Q: What does LDA give for ScAuO2 in R-3m?
A: The computed bandgap is 1.66 eV.

When AsCu3Se4 (I-42m) is measured, the band gap is 0.88 eV (298 K).
Task: estimate the HSE12 result for AsCu₃Se₄ in P4̄3m.
Answer: computed bandgap 0.00 eV

Task: estimate the BEEF-vdW result for Cu₃S in Cmcm (remark: doubtful: it relaxed to a cell whose proportions differ from the given one's by over 8%).
Answer: computed bandgap 0.00 eV

Experiment gives unstrained LiTaO3 (R3c) a band gap of 4.7 eV.
Q: What does r2SCAN give for ferroelectric LiTaO3 in R3c (+1.5% uniaxial strain along [0001])?
A: The computed bandgap is 4.33 eV.

When unstrained Cu2GeS3 (Cc) is measured, the band gap is 1.65 eV (powder, 295 K, quantum-efficiency edge).
Q: What does r2SCAN+SOC give for copper germanium sulphide in Imm2 (-1.5% uniaxial strain parallel to [010])?
A: The computed bandgap is 0.00 eV.

Task: estimate the r2SCAN result for GaY2BP4 in Pm.
Answer: computed bandgap 0.00 eV

Q: What does LMBJ give for AgBiSTe in R3m?
A: The computed bandgap is 1.06 eV.

In the lab, unstrained TeO3 (VF3-type rhombohedral (phase I, beta-TeO3), R-3c) shows a band gap of 3.25 eV (powder).
Task: estimate the HSE06 result for tellurium(VI) oxide in R3̄c ((112̄0) in-plane biaxial strain of -1.5%).
Answer: computed bandgap 3.10 eV

Q: What does HSE06 give for AgBi₃S₆ in P1̄ (+1.6% uniaxial deformation along [010], cell otherwise fixed)?
A: The computed bandgap is 0.00 eV.

Task: estimate the vdW-DF-cx result for Hf₃Si₂ in P4/mbm ((001) in-plane biaxial strain of -0.5%).
Answer: computed bandgap 0.00 eV

Q: What does HISS give for Ge₂PbSeTe₂ in P3m1?
A: The computed bandgap is 1.08 eV.

Q: What does HSE06 give for Ca2TeCl2 in P-3m1 (on the lattice of Sr2TeCl2)?
A: The computed bandgap is 3.66 eV.

Q: What does HSEsol give for Ca₂Ge₆PdPt in Amm2?
A: The computed bandgap is 0.00 eV.

Task: estimate the BEEF-vdW result for Hf2SnSiO8 in Cmm2.
Answer: computed bandgap 2.79 eV

Experimentally, unstrained CdS (P63mc) has a band gap of 2.42 eV.
Task: estimate the PBEsol result for greenockite (cadmium monosulfide) (+1% uniaxial strain parallel to [11̄00]).
Answer: computed bandgap 1.03 eV

Task: estimate the GLLB-SC result for PbS₂Zn in Pmn2₁.
Answer: computed bandgap 1.22 eV